WC run on half-Heusler BiErPt finished: net magnetic moment μ = 0.89 μB/atom
BEEF-vdW run on BiCuTe [#31] (remark: doubtful) finished: density of states within about 0.2 eV of the Fermi energy = 0.328 states/eV per atom
SG4 run on Ga2InN2Sb [#8] (remark: doubtful) finished: density of states within about 0.4 eV of the Fermi energy = 0.168 states/eV per atom
GFN1-xTB (tight binding) run on 3R-WS2 [R3m], -0.8% uniaxial strain along [1-100] (remark: doubtful: it relaxed to a cell whose proportions differ from the given one's by over 8%; without LO-TO splitting) finished: maximum zone-center phonon frequency (no LO-TO splitting) = 447 cm⁻¹ [experiment: unstrained WS2 (P63/mmc): highest zone-centre phonon 438.3 cm⁻¹ (powder, 300 K, infrared reflectance)]
r²SCAN-L run on Cu5Si [P-62m] finished: computed band gap = 0.00 eV
PBEsol run on AuKRbSb [#40] finished: bulk modulus K = 18 GPa
r2SCAN run on CGaHf2 [#166], on the lattice of Ti2GaC finished: average nearest-neighbor distance = 2.312 Å, mean Hf-site bond distance (CN = 3) = 2.174 Å
PBEsol run on Sc4ZrTi3In4 [C2/m] finished: volume per atom = 20.6 Å³/atom
r2SCAN run on Pd2W [#71], +1% biaxial strain in the (001) plane (remark: without LO-TO splitting) finished: maximum zone-center phonon frequency (no LO-TO splitting) = 224 cm⁻¹
r2SCAN run on Cd2Te3Zn [#156], +0.5% biaxial strain in the (0001) plane finished: softest optical mode frequency at q = 0 (negative if unstable) = 27.55 cm⁻¹
r2SCAN run on SiSn2Ti6 [#189] finished: electron-phonon resistivity at 300 K = 39.8 micro-ohm cm
MACE-MPA-0 (machine-learned potential) run on Nb5Pb [#65] finished: volume per atom = 19.1 Å³/atom
PBEsol+D3 run on AuC8CuN6 [#8] finished: computed band gap = 2.96 eV
r2SCAN run on In3P2Sb [I-4m2] finished: volume per atom = 28.6 Å³/atom
PBEsol run on ordered Mg0.25Zn0.75S0.75Te0.25 [#38] finished: θ_D from the mean sound velocity = 295.5 K
HSE06 run on beta-SrCN2 [R-3m] finished: density ρ = 3.063 g/cm³, average nearest-neighbor distance = 1.580 Å, lattice constant a = 3.986 Å, c lattice constant = 15.09 Å, mean Sr-site bond distance (CN = 6) = 2.637 Å [experiment: a = 3.973, c = 15.028 Å (293 K, diffraction)]
LDA run on PbZnSSe [P63mc], at 1 GPa (remark: without LO-TO splitting) finished: maximum zone-center phonon frequency (no LO-TO splitting) = 292 cm⁻¹
SevenNet-l3i5+D3(BJ) (machine-learned potential) run on As4HgIn4Te [#160] finished: Hill-averaged shear modulus G_H = 15.06 GPa, Hill-averaged Young's modulus = 41.04 GPa, elastic tensor component C11 = 75.32 GPa, elastic tensor component C12 = 39.09 GPa, elastic tensor component C13 = 34.75 GPa, elastic tensor component C33 = 80.45 GPa
MVS run on ordered LiIn0.5Al0.5SSe [#5] finished: electron effective mass = 0.40 m_e
PBEsol run on ordered Cd0.8Zn0.2Te [#119] finished: computed lowest direct band-gap energy E_dir = 0.705 eV [experiment: Cd0.8Zn0.2Te (alloy, F-43m): optical gap 1.57 eV (300 K, transmission cut-on energy, optical transmission)]
PBEsol run on chalcopyrite copper aluminium diselenide, +2% biaxial strain in the (100) plane (remark: doubtful) finished: ⟨ε_∞⟩ = 8.487, n_avg (long-wavelength limit, mean over directions) = 2.913 [experiment: unstrained CuAlSe2 (I-42d): electronic permittivity 6.3 (298 K, from refractive index squared); unstrained CuAlSe2 (chalcopyrite, I-42d): refractive index 2.6]
MACE-MPA-0 (machine-learned potential) run on Zr3Co2In3 [P-62m] finished: elastic tensor component C44 = 60.12 GPa, Poisson's ratio from the Hill-averaged bulk and shear moduli = 0.301, longitudinal wave speed c_L in a polycrystal = 4.713 km/s, S-wave velocity of the polycrystalline material = 2.516 km/s, θ_D from the mean sound velocity = 313.3 K
vdW-DF2 run on SrNi3Si2 [P6/mmm] finished: E_form = -0.37 eV per atom
AM05 run on CuNiRhSn [#216] finished: density of states within about 0.2 eV of the Fermi energy = 0.599 states/eV per atom, average Fermi velocity = 4.550 10⁵ m/s
PBEsol run on vanadium digermanide [#139] finished: volume per atom = 14.3 Å³/atom
r2SCAN run on ordered Mg0.6Zn0.4S0.6Se0.4 [#160], at 3 GPa finished: static k value = 7.1
SevenNet-l3i5 (machine-learned potential) run on Al3Co2 [#164] finished: volume per atom = 13.7 Å³/atom
PBEsol run on Li3NbSe2Te2 [#35] finished: electron effective mass = 1.33 m_e
r2SCAN run on AgInRh2 [#123] finished: computed band gap = 0.00 eV
optPBE-vdW run on thorium nitride fluoride [#166] (remark: without LO-TO splitting) finished: maximum zone-center phonon frequency (no LO-TO splitting) = 544 cm⁻¹
PBEsol+D3(BJ) run on ordered Al0.4In0.2Ga0.4As [#8] finished: direction-averaged hole mass m_h (harmonic mean) = 0.153 m_e
LDA run on CuMoTi [#129], -0.75% biaxial strain in the (100) plane finished: density of states within about 0.2 eV of the Fermi energy = 0.537 states/eV per atom